DFT results

Compound & Space group & Case & Method & Remark & Highest optical phonon frequency at Γ [cm-1] & experiment \\
\hline
Sc2ZnAl & P4/mmm & +1% biaxial strain in the (110) plane & PET-OMAD-S (machine-learned potential) & without LO-TO splitting & 271 & - \\
cubic AuCuY$_{2}$ & Fm-3m & on the lattice of Y2CuGa & PET-OMat-S (machine-learned potential) & without LO-TO splitting & 154 & - \\
cubic HfO$_{2}$ & Pa-3 & on the lattice of RuO2 & DFT (r2SCAN) & without LO-TO splitting & 888 & unstrained HfO2 (P21/c): highest zone-centre phonon = 773 cm⁻¹ (Raman scattering) \\
trigonal AgIn$_{2}$NiPd & P3m1 & - & MACE-MPA-0 (machine-learned potential) & without LO-TO splitting & 188 & - \\
Hf2Ta3Pt & R-3m & - & PET-OMAD-S (machine-learned potential) & without LO-TO splitting & 239 & - \\
monoclinic K$_{2}$S$_{4}$SrZn$_{2}$ & C2/m & - & DFT (PBEsol) & without LO-TO splitting & 324 & - \\
tetragonal BeCdSb$_{4}$Sn$_{2}$ & I-4 & - & DFT (PBEsol) & without LO-TO splitting & 459 & - \\
tetragonal CGaSc$_{2}$Zr & P4/mmm & on the lattice of Sc2TiGaC & BEEF-vdW & without LO-TO splitting & 753 & - \\
monoclinic Cu$_{4}$GeS$_{8}$SiZn$_{2}$ & Pm & - & DFT (PBEsol) & without LO-TO splitting & 497 & - \\
tetragonal ordered Si$_{0.125}$Ge$_{0.875}$ & P-4m2 & - & DFT (PBEsol) & without LO-TO splitting & 389 & - \\
tetragonal AsB$_{2}$P & I-42d & - & DFT (r2SCAN) & without LO-TO splitting & 792 & - \\
cubic HgRu$_{2}$V & Fm-3m & at 10 GPa & DFT (LDA) & without LO-TO splitting & 227 & - \\